Simulation summary

Pb5Bi2O8 (P4mm) by r²SCAN+rVV10 -> theoretical density 8.36 g/cm³, E_coh 4.11 eV/atom
monoclinic CsAgFe2Te4 (P2) by r²SCAN+rVV10 -> formation energy from the elements -0.3 eV/atom
orthorhombic Cu(AsF6)F (Imma) by r²SCAN -> calculated E_g^dir 1.59 eV
cubic cobalt aluminate (CoAl2O4) (Fd-3m) by PBE0 -> E_g (PBE0) 5.90 eV; vs experiment: CoAl2O4 (Fd-3m): band gap = 3.9 eV (powder, nanostructure, diffuse reflectance)
hexagonal hafnium triiodide (HfI3) (P63/mcm) by r²SCAN+rVV10 -> volume 37 Å³ per atom
triclinic Ge4P3H7 (P1) by r²SCAN -> calculated energy band gap 0.6 eV
orthorhombic Cd3GaSb3 (Pca21) by r²SCAN+rVV10 -> volume 28 Å³ per atom
monoclinic CaZn2F6 (C2/m) by r²SCAN -> calculated energy band gap 5.1 eV
rhombohedral lithium antimonate (LiSbO3) (R-3), temperature: 300, carriers: electrons, doping: 19 by r²SCAN's bands with HSE06's correction to the gap (without spin-orbit coupling) -> calculated band gap of the band structure used 5.00 eV
orthorhombic Ge2O3Cl2 (Ccc2) by r²SCAN+D4 -> theoretical density 2.82 g/cm³, energy relative to competing phases 95 meV/atom
KGd2CuSe4 (Cmcm) by r²SCAN+rVV10 -> volume 26 Å³ per atom
MgSn2F6 (P21/c) by r²SCAN -> volume 19 Å³ per atom
orthorhombic Lu2MgSe4 (Cmmm) by r²SCAN -> K_0 63 GPa
tetragonal BeV2O6 (I4/mmm) by PBEsol -> calculated energy band gap 2.6 eV
hexagonal dichromium boride (Cr2B) (P6222) by PBE -> theoretical density 6.76 g/cm³, energy relative to competing phases -3 meV/atom, E_coh 5.21 eV/atom, DOS at the Fermi level 0.92 per eV per atom; vs experiment: Cr2B (phase not stated): density = 6.57 g/cm³ (X-ray density)
Hf2Ni2Sn (P42/mnm) by PBE -> volume 17 Å³ per atom